Task: estimate the r²SCAN result for Ag at the Mo position in cubic ordered TaW0.5Mo0.5 [F-43m, cubic] (1 out of 8) (remark: doubtful).
Answer: ΔE_sub 2.31 eV

Task: estimate the r²SCAN result for Rb at the Cs position in tetragonal Cs2PtF4Cl2 [I4/mmm, tetragonal] (1 out of 8).
Answer: ΔE_sub 0.16 eV

Task: estimate the r²SCAN+rVV10 result for Ni5AsTe2 [I4/mmm].
Answer: atomic volume 16.1 Å³ per atom

Task: estimate the SevenNet-0 (machine-learned potential) result for the monoclinic FePt3Ga(001) surface [C2/c, monoclinic] (film thickness 8.7 Å).
Answer: E_surf 1.29 J m⁻²

Task: estimate the r²SCAN result for vanadium at the Ti position in tetragonal Ti2Pt2GaSb [I-42d, tetragonal] (1 out of 8).
Answer: net spin magnetisation per cell 1 μ_B and max. atomic spin moment ms 1.581 μ_B

Q: What does SevenNet-l3i5 (machine-learned potential) give for hexagonal CsMnBr3 [P63/mmc, hexagonal] (remark: not the ground state)?
A: The compression modulus is 12 GPa.

Q: What does HSE give for the (100) surface of GaAl2BN4 [I-4] (4.2 Å film)?
A: The ionisation energy is 5.91 eV.

Task: estimate the r²SCAN result for a neutral vacancy on the Al sublattice (site 3 of 4) in trigonal Mo2CuAl9 [P312, trigonal] (36 atoms per supercell).
Answer: density of states within about 0.4 eV of the Fermi energy 0.493 states/eV per atom

Task: estimate the r²SCAN result for the trigonal Mg2Sc3Pd4(0001) surface [P-3m1, trigonal] (film thickness 8.7 Å).
Answer: mean nearest-neighbour (NN) spacing 2.701 Å, height difference between the highest and lowest nuclei in the film 7.197 Å and shortest interatomic distance 2.640 Å

Q: What does r²SCAN give for the monoclinic Ag5Al6(100) surface [C2/m, monoclinic] (film thickness 9.3 Å)?
A: The E_surf is 0.90 J m⁻².

Q: What does GGA-PBEsol give for a neutral vacancy on the P sublattice (site 5 of 6) in monoclinic In3GaAl2P6 [Cm, monoclinic] (36-atom supercell, elemental reference states)?
A: The energy of formation is 2.62 eV.

Task: estimate the r²SCAN result for triclinic MgBeGe2P3Sb [P1, triclinic].
Answer: compression modulus 70 GPa

Q: What does BEEF-vdW give for Sb at the Te position (site 2 of 5) in triclinic ordered PbSn4Se2.5Te2.5 [P1, triclinic] (1 out of 10)?
A: The ΔE_sub is 0.87 eV.

Task: estimate the GGA-PBEsol result for a neutral Al antisite on the As site (site 2 of 3) in tetragonal Al7P2As5 [I-4m2, tetragonal] (70 atoms per supercell).
Answer: net spin magnetisation per cell 2 μ_B and max. atomic spin moment ms 0.335 μ_B

Task: estimate the AM05+U+SOC result for Cs2UI2Br4 [I4/mmm].
Answer: mh* (harmonic average over directions) 0.969 m0, max. atomic spin moment ms 1.537 μ_B and magnitude of the largest atomic orbital magnetic moment 2.341 μ_B

Task: estimate the HSE12s result for the trigonal Li3LaAs2(10-10) surface [P-3m1, trigonal] (film thickness 11.2 Å).
Answer: calculated lowest direct bandgap 0.917 eV

Q: What does HSE give for Cr at the Si position in stishovite (SiO2) [P42/mnm, tetragonal] (1 out of 16) (remark: doubtful)?
A: The ΔE_sub is 3.07 eV.

Task: estimate the optB86b-vdW result for tetragonal MgMnP [P4/nmm, tetragonal].
Answer: magnetization M 0.70 μB/atom

Task: estimate the MS1 result for P at the Ge position in thortveitite-type Sc2Ge2O7 [C2/m, monoclinic] (1 out of 6).
Answer: net spin magnetisation per cell 1 μ_B and max. atomic spin moment ms 0.312 μ_B

Task: estimate the GGA-PBEsol result for In at the Ga position (site 1 of 4) in orthorhombic Ga6PAs5 [Pmm2, orthorhombic] (1 out of 24).
Answer: calculated widest gap in the density of states around EF 0.548 eV and calculated electronic gap between occupied and empty levels 0.548 eV

Task: estimate the HSEsol result for orthorhombic NbPtGe [Pnma, orthorhombic].
Answer: calculated bandgap energy 0.00 eV
Measurements on NbPtGe (Pnma) find a band gap of 0 eV (metallic, no gap).

Task: estimate the HSEsol result for the (100) surface of Mo3Al8 [C2/m] (13.5 Å film) (remark: doubtful: it includes the strain energy of another functional's geometry).
Answer: E_surf 2.70 J m⁻²

Task: estimate the GGA-PBEsol result for the tetragonal ZrCo4P2(001) surface [P42/mnm, tetragonal] (film thickness 3.5 Å).
Answer: E_surf 2.58 J m⁻²

Task: estimate the r²SCAN+rVV10 result for Zn at the Ti position in alpha2-Ti3Al (1 out of 18).
Answer: ΔE_sub 0.30 eV

Q: What does HISS give for the (11-20) surface of SrNiTeO6 [P312] (5.0 Å film)?
A: The magnetization M is 0.22 μB/atom.

Task: estimate the vdW-DF3-opt1 result for the orthorhombic NbNiGe(100) surface [Pnma, orthorhombic] (film thickness 6.2 Å).
Answer: vacuum work function 4.91 eV

Task: estimate the N12 result for a slab cut parallel to the (0001) plane of Fe2Co3 (~8 Å thick ({111} of the parent cubic lattice), outermost Co replaced by Ni).
Answer: magnetization M 1.83 μB/atom

Task: estimate the DFT-LDA result for the tetragonal HfTiCu3(100) surface [P4/nmm, tetragonal] (film thickness 6.3 Å).
Answer: vacuum work function 3.59 eV

Task: estimate the DD-PBE0 result for monoclinic KScTeS [C2/m, monoclinic].
Answer: calculated bandgap energy 1.54 eV

Task: estimate the optB88-vdW result for a neutral Pb-on-Se antisite in MgPbSSe [P-6m2] (32-atom cell) (remark: doubtful).
Answer: net spin magnetisation per cell 0.002 μ_B and max. atomic spin moment ms 0.001 μ_B

Q: What does MS0 give for a neutral vacancy on the I sublattice in tetragonal PrBi2O4I [P4/mmm, tetragonal] (32 atoms per supercell)?
A: The density of states within about 0.4 eV of the Fermi energy is 0.268 states/eV per atom, the spin polarisation in the vicinity of the Fermi level is 77.86 %, the net spin magnetisation per cell is 8.066 μ_B and the max. atomic spin moment ms is 1.900 μ_B.

Q: What does rSCAN give for orthorhombic Ti5Al [Cmmm, orthorhombic]?
A: The density of states within about 0.4 eV of the Fermi energy is 1.188 states/eV per atom.